We ran r²SCAN on PbIn3O6 (space group R-3, No. 148) and found that its calculated minimum direct band gap is 1.47 eV.
We ran r²SCAN on CaAg2O4 (space group I41/a, No. 88) and found that its magnetic moment is 0.00 μB/atom.
When a (10-10)-oriented surface of CoC6N6H3 (hexacyanocobaltic acid) (space group P-31m, No. 162) (nonmagnetic calculation) is calculated with r2SCAN+rVV10 (remark: may be polar), the surface energy is 1.04 J/m2.
When MnRhAl2 (space group I4/mmm, No. 139) is calculated with r²SCAN, the maximum on-site magnetic moment is 3.37 μ_B, the μ_0M_s is 0.00 T, the spin polarization ratio at the Fermi energy (absolute value) is 0.00 % and the FM stabilisation energy against the most favourable competing order is -121 meV per magnetic atom.
When a (10-2)-oriented surface of SrBON (space group P21/c, No. 14) is calculated with r²SCAN, the surface energy is 0.79 J/m2.
We ran r2SCAN+rVV10 on Hg2GeSiP4 (space group I-4, No. 82) (temperature: 300, grain: 1) and found that its lattice thermal conductivity along the most conductive direction at 300 K (BTE, r2SCAN) is 2.82 W/(m K), its isotopically pure average lattice thermal conductivity at 300 K (r2SCAN, BTE) is 2.73 W/(m K), its 4ph scattering rate Γ_4ph normalised by the total rate for heat-carrying modes at 300 K (BTE with r2SCAN force constants) is 26.3 %, its MFP below which phonons contribute 50% of κ_lat at 300 K (r²SCAN, BTE) is 83.3 nm, its aa component of the lattice thermal conductivity tensor at 300 K (BTE with r2SCAN force constants) is 2.82 W/(m K) and its lattice thermal conductivity along the b axis at 300 K (BTE, r2SCAN) is 2.82 W/(m K).
When BaPdGe2 (space group Pmmn, No. 59) is calculated with anisotropic Eliashberg theory in r2SCAN, the anisotropic Eliashberg Tc (r2SCAN) is 0.2 K.
We ran r2SCAN+rVV10 on ordered BeSe0.75S0.25 (space group P-4m2, No. 115) and found that its mass density is 3.87 g/cc, its energy relative to competing phases is 11 meV/atom and its energy of cohesion is 4.35 eV atom⁻¹.
We ran r2SCAN+U on LiSrTaF8 (space group I-4, No. 82) (nonmagnetic calculation) and found that its calculated Eg is 5.72 eV.
When orthorhombic distrontium germanide (space group Pnma, No. 62) is calculated with strained cells' stresses (r2SCAN), the P-wave modulus M as provided to AMSET is 54 GPa.
When a (211)-oriented surface of MnFeCo6 (space group Amm2, No. 38) is calculated with r²SCAN, the surface energy is 2.63 J/m2.
When a (001)-oriented surface of Pd2Ge (space group I4/mmm, No. 139) is calculated with r²SCAN, the vacuum work function is 4.75 eV.
When GaAlO3 (space group R32) is calculated with HSE06, the calculated Eg is 6.03 eV. In experiments on GaAlO3 (alloy, R-3c), the band gap is 6.45 eV (film, XPS energy-loss onset).
When Nd6MgS8 (space group Fm-3m, No. 225) is calculated with r²SCAN, the Drude plasma frequency calculated with r2SCAN is 4.65 eV, the electrical resistivity of a square nanowire 8 nm wide at 300 K (r2SCAN) is 38.8 μΩ·cm, the ρph(77 K) from Ziman's resistivity formula is 4.24 μΩ·cm, the τ_Drude (300 K, r2SCAN) is 9.1 fs, the r2SCAN phonon-limited TCR at 300 K is 0.360 % per K and the ρ_max/ρ_min over crystal directions in r2SCAN is 1.00.
When CdSnI4 (space group R-3m, No. 166) is calculated with HSE06, the assured HSE06 hole DOS effective mass is 2.56 m0 and the in-plane ⟨mh*⟩ (HSE06) is 1.874 m0.
When Ti4Ta2C5 (space group C2/m, No. 12) is calculated with r²SCAN, the magnetic moment is 0.00 μB/atom.